Computed values

We ran r2SCAN on Ca₂Th₃P₄ (R3̄m, no. 166) and found that its volume per atom is 27.9 Å³ per atom. When the (111) LiSrO surface (P4/nmm, no. 129) is calculated with r2SCAN, the E_vac − EF is 1.95 eV. When CaHf₃S₆ (R3̄, no. 148) is calculated with r²SCAN+rVV10, the volumetric mass density is 5.59 g/cm³, the signed distance to the hull of all other phases (positive above) is 24 meV per atom, the atomisation energy per atom is 5.99 eV atom⁻¹ and the N(EF) is 0.34 per eV per atom. We ran r2SCAN on the (101̄2) Zr₆BeB₁₁ surface (P6̄2m, no. 189) and found that its surface energy γ is 3.43 J/m^2. When ScAl₁₄N₁₅ (Cmc2₁, no. 36) is calculated with r2SCAN, the net magnetization is 0.00 μB/atom. When CaCo₂MnO₆ (Cm, no. 8) is calculated with HSE06, the calculated minimum direct band gap is 3.92 eV. We ran r2SCAN on NiGeTe (Pca2₁, no. 29) and found that its net magnetization is 0.00 μB/atom. When KCu₃S₂ (R3̄m, no. 166) is calculated with HSE06, the calculated band gap is 2.14 eV. In the lab, KCu3S2 (C2/m) shows a band gap of 1.46 eV (powder, UV-vis absorption). We ran r²SCAN+U+rVV10 on the (110) WOF₄ surface (I4/m, no. 87) and found that its surface energy γ is 0.09 J/m^2. When Li₂Zn₃GeP₄ (P4̄2m, no. 111) is calculated with r²SCANh, the volume per atom is 17.3 Å³ per atom. We ran r²SCAN+rVV10 on the (001) surface of Ag2ZnSnS4 (I-42m) (remark: may be polar) and found that its surface energy γ is 1.29 J/m^2. When Bi₂OSe₂ (C2/m, no. 12) is calculated with HSE06, the calculated band gap is 1.42 eV. We ran HSE06 on Cs2MgCdBr6 (Fm-3m) and found that its calculated band gap is 2.86 eV. We ran r2SCAN on Bi₃O₃S (P3̄1m, no. 162) and found that its volume per atom is 19.4 Å³ per atom. When Li₃ScTa₂Ir₃Ga₂As (Imm2, no. 44) is calculated with r²SCAN with the gap of HSE06, with independent particles, the maximum principal index of refraction at λ = 1550 nm is 4.07. We ran r2SCAN on the (110) MgGa₆Al₅Nb₃O₂₄ surface (Cm, no. 8) and found that its surface energy γ is 1.34 J/m^2.